Calculated properties

| Crystal | Symmetry | Method | Result | experiment |
|---|---|---|---|---|
| tetragonal AuPd2K3H7 | No. 123 | r²SCAN+rVV10, from the Fermi surface | mean plasma frequency 4.80 eV | - |
| CaEr4Sn4Te11 | C2/m | DFT-r2SCAN | volume 33.5 Å³/atom | - |
| RbB3O5 | C2/c | DFT-r2SCAN | net moment 0.00 μB/atom | - |
| rock-salt LaSe | Fm-3m | PBEsol, at 300 K with vibrations | volume at 300 K with vibrations by PBEsol 27.52 Å³ per atom | volume = 27.65 Å³/atom (diffraction) |
| monoclinic Al2GaNa3F12 | No. 5 | DFT-r2SCAN | density 2.88 g/cm³; energy above competing phases 35 meV/atom; cohesive energy 4.69 eV/atom | - |
| farringtonite Mg3(PO4)2 | P21/c | DFT-HSE06 | calculated band gap 7.12 eV | - |
| BaPd2Sb2 | I4/mmm | r²SCAN+rVV10, for the best-conducting or the mean polarisation | energy of the lowest plasmon for the best-conducting or the mean polarisation 11.50 eV | - |
| rhombohedral WVNaO6 | No. 146 | DFT-HSE06 | calculated band gap 3.45 eV | - |
| orthorhombic BaGe2 | - | r²SCAN+rVV10 | lowest optical vibration at Γ 45 cm⁻¹; highest vibration at Γ, with the longitudinal shift 290 cm⁻¹; mean frequency of the polar vibrations 95 cm⁻¹ | - |
| NbMo2Al | P42/mmc | r²SCAN+rVV10 | frequency of ⁹³Nb's highest NQR line 23.12 MHz | - |
| orthorhombic Ir15Mo3Li2 | No. 63 | DFT-PBEsol | density 19.05 g/cm³; states at Fermi level 0.71 per eV per atom | - |
| monoclinic Th2CuTe6 | No. 6 | r²SCAN+rVV10 | energy of formation -1.02 eV/atom | - |